1. HfNi2Ir (P4/mmm): r²SCAN net spin moment 0.13 μB per atom
2. Sc17B36Sb (R-3m): r²SCAN heat of formation -0.80 eV atom⁻¹
3. Ti2ZnN (Cmcm, No. 63): r²SCAN volume 12.6 A^3/atom
4. YMnGe (Pnma, No. 62): r²SCAN minimum site-exchange energy of two unlike atoms 2.29 eV
5. AgAlTeS (Cc, No. 9): r2SCAN+rVV10 volume 25.2 A^3/atom
6. CuPd5Se8 (F-43m, No. 216), (111) slab, a different cut: r²SCAN γ_surf 0.54 J m-2
7. NaMgAs (P4/nmm, No. 129): G0W0 from r2SCAN (with r2SCAN's spin-orbit coupling added) computed G0W0+SOC direct band gap 2.27 eV, computed difference between the direct and fundamental band gaps (G0W0+SOC) 0.00 eV
8. Ca2NiIrO6 (P21/c, No. 14): r²SCAN maximum on-site magnetic moment 1.56 Bohr magnetons, Js 0.00 T, energetic preference for ferromagnetism over the lowest-lying alternative ordering -60 meV per magnetic atom
9. Ir3Si2 (P-3m1, No. 164), (10-11) slab: r²SCAN γ_surf 2.28 J m-2
10. LiGaSi2O6 clinopyroxene (C2/c, No. 15): r²SCAN volume 10.2 A^3/atom [measured: volume = 10.13 Å³/atom (diffraction)]
11. Hf4C3 (R-3m, No. 166): r²SCAN heat of formation -0.96 eV atom⁻¹
12. olivine-type Mg2SiS4 (Pnma, No. 62), (201) slab: r²SCAN γ_surf 0.53 J m-2
13. Ba2ZnP2 (Ibam): r2SCAN+rVV10 crystal density 4.73 g/cc, energy relative to the most stable decomposition products -46 meV/atom, cohesive energy Ec 3.76 eV atom⁻¹
14. PbMg3Ga8Sn4N16 (I-4m2, No. 119): HSE06 with spin-orbit coupling Rashba-like share of the spin pattern at the bottom of the conduction band (HSE06 hybrid functional) 0.00 %, HSE06 VBM valley splitting 0.000 meV, offset of the smallest direct gap above the band gap from the HSE06 hybrid functional with spin-orbit interaction 1.05 eV
15. IrAl15Bi8As8 (C2, No. 5): r2SCAN+rVV10 G-modulus 31 GPa, modulus of elasticity in tension 79 GPa
16. Cd4Se3S (Pmn21), neutral Se vacancy, Se-rich: r2SCAN+rVV10 defect formation enthalpy ΔHf 2.92 eV
17. La3Rh4P4 (Immm), (114) surface: r²SCAN E_vac − EF 3.41 eV
18. Y6GaSe4S (C2/m, No. 12), (131) slab: r2SCAN+rVV10 E_vac − EF 2.82 eV
19. Mg2FeIr5B2 (P4/mbm, No. 127): r²SCAN G-modulus 121 GPa, modulus of elasticity in tension 311 GPa
20. YSc2SbTe3 (P21/m, No. 11), (001) slab: RPBE RPBE adsorption energy of H 0.88 eV, E_ads of OH (RPBE) -0.21 eV, ΔE_H* − ΔE_OH* from RPBE 1.09 eV
21. Ba4Hf3O10 (I4/mmm): DD-RSH-CAM with spin-orbit coupling computed excess of the smallest direct bandgap over the fundamental bandgap at the DD-RSH-CAM level 0.12 eV
22. Zn7P10 (Fdd2): r2SCAN+rVV10 crystal density 4.22 g/cc, energy relative to the most stable decomposition products 60 meV/atom, cohesive energy Ec 3.02 eV atom⁻¹
23. Mn2RhTi2S8 (C2/m): r²SCAN net spin moment 0.00 μB per atom
24. BaGeSi3O9 (P-6c2, No. 188), (11-20) slab, against: GaN: band alignment in G0W0 (on r2SCAN's bands) conduction-band discontinuity ΔEC with respect to GaN (one-shot GW) 0.52 eV, hole barrier height Φh from GaN (G0W0) 3.35 eV, limiting energy barrier from GaN calculated with one-shot GW 0.52 eV